Computed values

1. Tl<sub>3</sub>Br<sub>2</sub>I (#187): AM05 average ε<sub>∞</sub> 5.476, directionally averaged long-wavelength refractive index 2.340
2. rhombohedral Cr2S3 (R-3): DFT (r2SCAN) average volume per atom 17.2 Å^3/atom
3. Pd, under biaxial strain of -1% in the (110) plane: DFT (PBE) near-Fermi-level density of states (DOS, window half-width ≈ 0.2 eV) 2.224 states/eV per atom, average band velocity magnitude at E<sub>F</sub> 2.775 10⁵ m/s, average in-plane stress (tensile positive) -2.264 GPa
4. Y<sub>2</sub>Sc<sub>2</sub>Al<sub>3</sub>N<sub>7</sub> (#166): DFT (PBE) ΔH<sub>f</sub> -1.38 eV atom⁻¹
5. GdNi<sub>5</sub> (#191): DFT (PBEsol) average volume per atom 13.1 Å^3/atom [lab value: volume 13.76 Å³/atom (diffraction)]
6. smithsonite (ZnCO<sub>3</sub>) (#167): optB88-vdW electron effective mass m* 0.69 m0
7. Ru<sub>2</sub>Co<sub>3</sub>Ni<sub>3</sub> (#99): DFT (PBEsol) average volume per atom 11.1 Å^3/atom
8. rhombohedral perovskite RbGeI<sub>3</sub>: DFT (LDA) (remark: doubtful: the gap is so narrow that the bands may be crossed or inverted) calculated VBM–CBM gap 0.08 eV
9. ordered IrGe<sub>0.25</sub>Si<sub>0.75</sub> (#146): DFT (PBEsol) density 14.21 g cm⁻³, average nearest-neighbor distance ⟨d<sub>NN</sub>⟩ 2.481 angstrom, cell parameter a 6.716 angstrom, c-axis lattice parameter 8.306 angstrom, avg. NN distance at the Ir site (13 neighbors) 2.742 angstrom
10. GaSe, freestanding sheet, isotropic in-plane strain of +4%: MACE-MPA-0 (machine-learned potential) strain-induced change in total energy 25.45 meV atom⁻¹, mean in-plane 2D stress (positive = tensile) 2.906 N/m
11. GaAlO<sub>3</sub> (#8), under biaxial strain of +1.5% in the (100) plane: DFT (PBE) calculated VBM–CBM gap 3.06 eV [lab value: GaAlO3 (alloy, R-3c): band gap 6.45 eV (film, XPS energy-loss onset)]
12. TiSiO<sub>4</sub> (#3): DFT (r2SCAN) calculated VBM–CBM gap 4.46 eV
13. HfPtS<sub>2</sub>Se<sub>2</sub>, freestanding sheet, isotropic in-plane strain of +3.2%: DFT (r2SCAN) electron effective mass m* 0.37 m0
14. In<sub>2</sub>AlN<sub>3</sub> (#119), in the unit cell of Ga<sub>2</sub>AlN<sub>3</sub>: MACE-MPA-0 (machine-learned potential) Voigt–Reuss–Hill shear modulus 30.10 GPa, VRH-averaged elastic modulus E 87.61 GPa, c<sub>11</sub> 424.2 GPa, c<sub>12</sub> 226.9 GPa, c<sub>13</sub> 327.0 GPa, c<sub>33</sub> 348.4 GPa
15. ordered Si<sub>0.5</sub>Ge<sub>0.5</sub> (#164): DFT (PBE) (remark: doubtful: the gap is so narrow that the bands may be crossed or inverted) calculated VBM–CBM gap 0.02 eV [lab value: Si0.5Ge0.5 (alloy, amorphous): optical gap 1.43 eV (film, hydrogenated a-Si,Ge:H, about 50 at.% Ge, magnetron sputtered, Tauc plot)]
16. Y2SbBi (R-3m): PET-OMat-S (machine-learned potential) lowest q = 0 optical phonon frequency ν<sub>opt</sub> (minus sign if imaginary) 96.11 cm-1
17. InAlPBi (#160): DFT (PBE) (remark: doubtful) near-Fermi-level density of states (DOS, window half-width ≈ 0.2 eV) 0.028 states/eV per atom
18. ordered In<sub>0.5</sub>Ga<sub>0.5</sub>Se (#187): DFT (LDA) ΔH<sub>f</sub> -0.50 eV atom⁻¹
19. NaLiNb2O6 (R3), at 1.5 GPa: DFT (PBEsol) (V − V<sub>0</sub>)/V<sub>0</sub> -1.353 %
20. CePdBi (#216): DFT (PBE) net magnetization 0.33 Bohr magnetons per atom
21. Ba<sub>3</sub>Ti<sub>2</sub>SnO<sub>9</sub> (#35), uniaxially strained by -1.2% along [010]: DFT (r2SCAN) average volume per atom 13.3 Å^3/atom
22. Al<sub>7</sub>P<sub>3</sub>As<sub>2</sub>Sb<sub>2</sub> (#160): DFT (LDA) hole effective mass m<sub>h</sub>* harmonically averaged over directions 0.263 m0
23. Si (C2/m), +2.4% uniaxial strain along [100]: GFN1-xTB (tight binding) hole effective mass m<sub>h</sub>* harmonically averaged over directions 0.360 m0, strain-induced change in total energy 3.726 meV atom⁻¹, uniaxial stress σ (positive in tension) 2.189 GPa [lab value: unstrained Si (Fd-3m): hole mass 0.49 m_e (300 K)]
24. PbGe (#119): PW91 average volume per atom 26.6 Å^3/atom